Simulation summary

- Mg<sub>3</sub>Zn<sub>4</sub>Se<sub>7</sub> in R3m: r²SCAN+D3(BJ) computed band gap 2.10 eV
- Nb₂ReS₈Zr in #156, +1.6% biaxial strain in the (0001) plane, other dimensions held: DFT-LDA computed band gap 0.00 eV
- Rb<sub>2</sub>Cd<sub>2</sub>F<sub>4</sub>BrCl in I4mm: r²SCAN computed band gap 3.64 eV
- MgLuNO in P4/mmm, on the lattice of MgScNO: HSE computed band gap 1.54 eV
- B2 MnRh: HSEsol computed band gap 0.00 eV
- triclinic CaGe<sub>2</sub>O<sub>5</sub>: HISS computed band gap 5.73 eV
- ZnCd<sub>4</sub>SSe<sub>4</sub> in Imm2, [100]–[010] shear strain: +1.5%: mBJ computed band gap 2.04 eV
- γ-CsPbI<sub>3</sub>, -2.4% uniaxial deformation along [100]: r²SCAN+rVV10 computed band gap 2.79 eV
- YMgLaAg in F-43m: GGA-PBEsol computed band gap 0.00 eV
- Y<sub>2</sub>CuAl<sub>3</sub> in P3m1: HSEsol computed band gap 0.00 eV
- TiMn<sub>2</sub>S<sub>6</sub> in P-3m1: HSE computed band gap 0.44 eV
- MgScZnSn in F-43m: HSE computed band gap 0.00 eV
- chalcopyrite CuGaTe2 in I-42d: HSE12s computed band gap 1.52 eV [measured: band gap = 1.24 eV (chalcopyrite)]
- Sr2PbO4 in P21/m, at 4 GPa: HSE computed band gap 3.14 eV [measured: Sr2PbO4 (Pbam): optical gap = 1.75 eV (roughly, at room temperature, by diffuse reflectance, on a powder)]
- ordered Sr<sub>0.5</sub>Ca<sub>0.5</sub> in R-3m: r²SCAN computed band gap 0.00 eV
- HgGaBr<sub>4</sub> in P-1, at a pressure of 6 GPa: GW (G0W0@r²SCAN) computed band gap 3.96 eV